SnGaAg (space group R3m) | r2SCAN+SOC | density of states within about 0.2 eV of the Fermi level: 0.368 states/eV per atom | mean Fermi velocity: 10.69 10⁵ m/s
cristobalite-type BPO4, +1.5% biaxial strain in the (110) plane, other dimensions held | GGA-PBEsol | energy relative to the unstrained cell: 2.400 meV/atom | mean in-plane stress, positive in tension: 2.573 GPa
B2 MgY | GGA-PBEsol | volume: 26.5 Å³/atom; vs experimental value: volume 27.37 Å³/atom (diffraction)
rock salt MgS (space group Fm-3m), -1% biaxial strain in the (001) plane | GGA-PBEsol (remark: without LO-TO splitting) | highest zone-center phonon frequency: 267 cm-1; vs experimental value: unstrained MgS (Fm-3m): highest zone-centre phonon 240 cm⁻¹ (infrared spectroscopy)
LiI (space group Fm-3m), +1% uniaxial strain along [001] | GGA-PBEsol | density: 4.303 g/cm³ | mean distance to the nearest neighbour: 2.944 Å | shortest distance from I to its first shell of neighbours: 2.944 Å | longest distance from I to its first shell of neighbours: 2.980 Å | mean transverse strain: -0.218 %; vs experimental value: unstrained LiI (Fm-3m): density 4.061 g/cm³ (single crystal, 298 K)
PdIr (space group P4/mmm) | PET-OMAD-S (machine-learned potential) | shear modulus (Hill average): 127.2 GPa | Young's modulus (Hill average): 330.9 GPa | highest zone-centre vibration of the computed cell: 238.3 cm⁻¹ | energy of mixing from Pd and Ir in the Fm-3m structure: 174.0 meV/atom | Poisson's ratio (Hill average): 0.301 | longitudinal speed of sound in a polycrystal: 5.055 km/s
cubic BAs (space group F-43m), +1.6% biaxial strain in the (111) plane, other dimensions held | optB88-vdW | mean electron effective mass: 0.31 m_e
NiAs-type CuSn | PW91 | volume: 19.5 Å³/atom; vs experimental value: volume 19.33 Å³/atom (diffraction)
D022 VAl3 (space group I4/mmm), +1.5% uniaxial strain along [110] | GGA-PBEsol | mean Fermi velocity: 2.103 10⁵ m/s | energy relative to the unstrained cell: 2.914 meV/atom | uniaxial stress, positive in tension: 4.216 GPa
perovskite MgKF3 (space group Pm-3m) | HSE03 | calculated band gap: 9.26 eV
zinc-blende BeSe (space group F-43m) | GGA-PBE | volume: 17.4 Å³/atom
delafossite GaAgO2 (space group R-3m) | PET-OMat-S (machine-learned potential) | volume: 12.5 Å³/atom; vs experimental value: GaAgO2 (Pna21): volume 13.59 Å³/atom (293 K, diffraction)
α-CsCl (space group Pm-3m), at 6 GPa | PET-OMAD-S (machine-learned potential) (remark: without LO-TO splitting) | highest zone-center phonon frequency: 154 cm-1; vs experimental value: CsCl (Pm-3m): highest zone-centre phonon 101 cm⁻¹ (film, far-infrared transmission)
Rb (space group Im-3m) | LDA | density of states within about 0.2 eV of the Fermi level: 0.812 states/eV per atom | mean Fermi velocity: 7.315 10⁵ m/s | Drude plasma energy (mean over directions): 4.279 eV | resistivity times mean free path, ρλ (mean over directions): 20.75 10⁻¹⁶ Ω m²; vs experimental value: plasma energy 3.65 eV (from optical plasma edge, core polarisation neglected)
TiBr2 (space group Fm-3m) | LDA | largest spin moment on one atom: 1.414 μB
Al4As3Sb (space group I-42m) | GFN1-xTB (tight binding) | volume: 22.6 Å³/atom